{"compound": "CsLuTi2O6", "space_group": "Amm2", "system": "at 1.5 GPa", "method": "HSE06", "computed minimum direct band gap [eV]": 4.461}
{"compound": "GaScN2", "space_group": "P-4m2", "system": "in the GaAlN2 lattice", "method": "WC", "computed minimum direct band gap [eV]": 3.242}
{"compound": "Ba2PbTiO6", "space_group": "P4mm", "method": "PBE", "remark": "doubtful", "computed minimum direct band gap [eV]": 1.351}
{"compound": "Y2AlN3", "space_group": "Immm", "method": "HSE06", "computed minimum direct band gap [eV]": 2.279}
{"compound": "BiIn2GaO6", "space_group": "R3", "method": "HSE06", "computed minimum direct band gap [eV]": 3.520}
{"compound": "WMoSe3Te", "space_group": "P3m1", "system": "-2.25% uniaxial strain along [1-100], other dimensions held", "method": "HSE06@PBE", "computed minimum direct band gap [eV]": 1.726}
{"compound": "Cd5SnS2Se4", "space_group": "P3m1", "system": "in the Cd5ZnS2Se4 lattice", "method": "PBE+D3", "computed minimum direct band gap [eV]": 1.196}
{"compound": "sellaite (magnesium fluoride)", "system": "+1.6% uniaxial strain parallel to [110]", "experiment": "unstrained MgF2 (P42/mnm): band gap 12.4 eV (reflectance)", "method": "GW (G₀W₀@PBE)", "computed minimum direct band gap [eV]": 11.05}
{"compound": "InAlAs2", "space_group": "Pmn21", "system": "on the lattice of GaAlAs2", "method": "r2SCAN", "computed minimum direct band gap [eV]": 1.398}
{"compound": "SiGe", "space_group": "P-6m2", "system": "[11-20] axis strained by +1.6%, remaining dimensions unchanged", "method": "HSEsol", "computed minimum direct band gap [eV]": 0.580}
{"compound": "TiSiO4", "space_group": "F-43m", "system": "at 2 GPa", "method": "BLYP", "computed minimum direct band gap [eV]": 4.251}
{"compound": "zinc-blende ZnS", "space_group": "F-43m", "experiment": "band gap 3.54 eV (sphalerite, 298 K)", "method": "r2SCANh", "computed minimum direct band gap [eV]": 3.496}
{"compound": "Li3CuO3", "space_group": "P42/mnm", "method": "B3LYP", "computed minimum direct band gap [eV]": 3.210}
{"compound": "orthorhombic lanthanum dititanate", "space_group": "Cmc21", "system": "-0.5% isotropic strain within the (010) plane", "experiment": "unstrained La2Ti2O7 (P21): optical gap 4.0 eV", "method": "HSEsol", "computed minimum direct band gap [eV]": 4.511}
{"compound": "W2Mo2S7Se", "space_group": "P3m1", "system": "(0001) plane strained biaxially by -1.5%, remaining dimensions unchanged", "method": "HSE06@PBE", "computed minimum direct band gap [eV]": 2.295}
{"compound": "KNaF2", "space_group": "R-3m", "system": "strained +2.25% in shear between [11-20] and [0001]", "method": "PBEsol", "computed minimum direct band gap [eV]": 6.053}